crystal & space group & case & theory & remark & result & experiment \\
\hline
Ru2PtNiAl4 & R-3m & neutral H interstitial, 32-atom cell & HSE06 hybrid DFT & - & density of states within about 0.4 eV of the Fermi level 0.265 states/eV per atom & - \\
Fe$_{2}$Co$_{3}$Ni$_{3}$ & No. 2 & - & r2SCAN meta-GGA & - & density of states within about 0.4 eV of the Fermi level 0.901 states/eV per atom; spin polarisation near the Fermi level -69.48 %; largest spin moment on one atom 2.875 μB & - \\
Ag8Cu & R-3 & - & DFT-LDA & doubtful: it includes the strain energy of another functional's geometry & formation energy 0.1 eV/atom & - \\
Li$_{6}$TaNb$_{4}$VCo$_{6}$Al$_{6}$ & No. 1 & - & r2SCAN meta-GGA & - & volume 13 Å³/atom & - \\
Pd$_{5}$Zn$_{2}$Al(100) surface & No. 139 & 4.0 Å slab & r2SCAN meta-GGA & - & work function 4.6 eV & - \\
Sr5Pb3O8 & Imm2 & - & rev-vdW-DF2 & doubtful: the cell and its end members may not have kept one structure & energy of mixing from PbO and SrO in the Pbcm structure 9.244 meV/atom & - \\
Ti$_{8}$C$_{5}$ & No. 166 & Rh incorporated on the Ti sublattice (3-fold site), substitution level 1/16 & HSE06 hybrid DFT & - & density of states within about 0.4 eV of the Fermi level 0.378 states/eV per atom & - \\
Fe$_{5}$Pt$_{4}$Pd & No. 10 & - & vdW-DF & - & calculated band gap 0.0 eV & - \\
thortveitite-type Ca2As2O7 & C2/m & Sn substituting for As, 1 in 6 & r2SCAN meta-GGA & - & net spin moment of the cell 1 μB; largest spin moment on one atom 0.774 μB & - \\
Ti$_{5}$Pd$_{3}$(110) surface & No. 123 & 10.2 Å slab & r2SCAN meta-GGA & - & calculated band gap 0.0 eV & - \\
Pd$_{2}$SnSe$_{3}$ & No. 164 & - & DFT (PBEsol) & - & formation energy -0.4 eV/atom & - \\
Mo$_{3}$VTe$_{8}$ & No. 187 & neutral Mo-site vacancy (site 1 of 2), periodic cell with 36 atoms & r2SCAN+rVV10 & doubtful: the moment doesn't fit the electron count, so bands are partly filled on this k-mesh & net spin moment of the cell 4 μB; largest spin moment on one atom 1.240 μB & - \\
TaNi$_{5}$ & No. 216 & neutral Ni-on-Ta antisite, periodic cell with 24 atoms & HSE06 hybrid DFT & - & density of states within about 0.4 eV of the Fermi level 0.370 states/eV per atom; spin polarisation near the Fermi level 0.22 % & - \\
Nb$_{4}$Mo$_{3}$Cr(110) surface & No. 123 & 6.7 Å slab & r2SCAN meta-GGA & doubtful & work function 4.6 eV & - \\
La$_{3}$AlO & No. 221 & neutral Al-on-La antisite, pure-element reservoirs, 40-atom supercell & r2SCAN+SOC & doubtful & formation energy 2.0 eV & - \\
LaVO$_{4}$ (lanthanum vanadate) & No. 125 & (100) facet, 5.7 Å slab & r2SCAN meta-GGA & - & electron affinity 3.7 eV & - \\
U$_{2}$Pt$_{2}$In(100) surface & No. 127 & 11.5 Å slab & PBEsol+SOC & not the ground state & magnetic moment 0.7 μB/atom & - \\
RbSnCl$_{3}$ (rubidium tin trichloride) & No. 11 & (100) facet, 5.5 Å slab & HSE06 hybrid DFT & - & mean distance to the nearest neighbour 2.649 Å; distance between the film's outermost nuclei 3.247 Å; shortest distance between two atoms 2.474 Å & - \\
InBiO4 & P2/c & - & M06-2X & - & calculated gap between filled and empty levels 4.317 eV & - \\
MgLu$_{2}$TiO$_{6}$ & No. 14 & neutral Li in an interstitial position, pure-element reservoirs, 40-atom supercell & DFT-LDA & doubtful: it includes the strain energy of another functional's geometry & formation energy 0.8 eV & - \\
Ca$_{2}$Nb$_{2}$O$_{7}$ (calcium pyroniobate) & No. 227 & Sn incorporated on the Nb sublattice, substitution level 1/8 & B3LYP & - & calculated widest gap near the Fermi level 3.045 eV; calculated gap between filled and empty levels 0.000 eV; net spin moment of the cell 1 μB; largest spin moment on one atom 0.242 μB & undoped Ca2Nb2O7 (phase not stated): band gap = 4.3 eV (powder) \\
SrMoO$_{4}$ (strontium molybdate) & No. 14 & vanadium incorporated on the Mo sublattice, substitution level 1/4 & HSE06 hybrid DFT & - & calculated widest gap near the Fermi level 3.292 eV; calculated gap between filled and empty levels 2.406 eV; net spin moment of the cell 1 μB; largest spin moment on one atom 0.778 μB & - \\
Ge2SnCl8 & C2/m & - & r2SCAN+rVV10 & - & volume 27 Å³/atom & - \\
beta-mercuric sulfide & No. 216 & - & HSE06 hybrid DFT & - & calculated widest gap near the Fermi level 0.460 eV; calculated gap between filled and empty levels 0.460 eV & HgS (F-43m): optical gap = 0.54 eV (film, absorption edge from transmission and reflection) \\